Simulation summary

LDA run on spinel cadmium aluminum selenide finished: average volume per atom = 22.1 Å³/atom [experiment: CdAl2Se4 (I-4): volume 25.20 Å³/atom (diffraction)]
PBEsol run on MoSi2-type Au2Al (I4/mmm), (001) surface, 13.1 Å film finished: surface energy = 1.48 J m⁻²
LDA run on cubic carbon (Fd-3m), (1 1 1) slab, slab thickness 12.3 Å, H-passivated finished: calculated lowest direct bandgap = 2.788 eV [experiment: bulk C (diamond, Fd-3m): smallest direct gap 7.3 eV]
r2SCAN run on monoclinic Ti₃NiSi₄ (Pm) finished: a = 4.919 Å, density = 4.640 g/cc, ⟨dNN⟩ = 2.419 Å, β (conventional cell) = 100.9 °, mean separation ⟨d⟩ between titanium and its 8 closest neighbors = 2.648 Å
r2SCAN run on antifluorite magnesium germanide finished: B0 = 57 GPa [experiment: bulk modulus 54.6 GPa (single crystal, from measured single-crystal elastic constants)]
PBE0@PBE run on HInO2 (Pmn21), (100) surface, 9.8 Å film finished: calculated lowest direct bandgap = 4.344 eV [experiment: HInO2 (Pmn21): optical gap 3.7 eV (at an unstated temperature, by diffuse reflectance, on a powder)]
PBE+D3(BJ) run on SnSSe (Cm), sheet, 2 layers (remark: doubtful) finished: electron affinity (EA) = 5.15 eV
PET-OMat-S (machine-learned potential) run on trigonal In₃AlB₂P₃Sb₃ (P31m) finished: arithmetic mean of the Voigt and Reuss shear moduli = 20.64 GPa, aggregate Young's modulus Y (VRH) = 55.83 GPa, Γ-point frequency of the computational cell's topmost phonon branch = 614.5 cm^-1, enthalpy of mixing ΔH_mix from the P3m1 end members InAlPSb and InBPSb = -14.33 meV atom⁻¹, νH = 0.352, Vickers hardness (empirical model) = 3.117 GPa
PBE run on monoclinic CsRbH₄P₂O₈ (Pm) (remark: doubtful: the cell and its end members may not have kept one structure) finished: enthalpy of mixing ΔH_mix from the P21/m end members RbH₂PO₄ and CsH₂PO₄ = 1.778 meV atom⁻¹
WC run on Ni2Ge3 (P-3m1), (10-10) surface, 7.0 Å film (remark: doubtful: it includes the strain energy of another functional's geometry) finished: surface energy = 1.28 J m⁻²
PBEsol+D3 run on MgCd4Se5 (R3m), (11-20) surface, 4.4 Å film finished: ionization potential (IP) = 5.89 eV
r²SCAN+D3(BJ) run on Cu15Al4 (P4/mmm), Zn substituting for Al (site 2 of 2), 12.5% Zn finished: N(E) within ~0.4 eV of EF = 0.297 states/eV per atom
LDA run on trigonal Sr₂CaF₆ (P-3m1), point defect Cuᵢ (q = 0), 36-atom supercell, referenced to the pure elements finished: formation energy = 4.99 eV
RPBE run on trigonal MgCd₂SeTe₂ (P3m1), point defect Bi_Se, on 1 of 4 sublattice sites finished: M_tot per cell = 1 μ_B, largest atomic spin magnetic moment = 0.405 μ_B
PBEsol run on tetragonal YScInN₃ (I4mm) finished: average volume per atom = 12.7 Å³/atom
PBE run on η2-AlCu (C2/m), (100) surface, 15.9 Å film finished: ⟨dNN⟩ = 2.467 Å, slab thickness d between the centres of the outermost atoms = 14.55 Å, shortest interatomic contact = 2.360 Å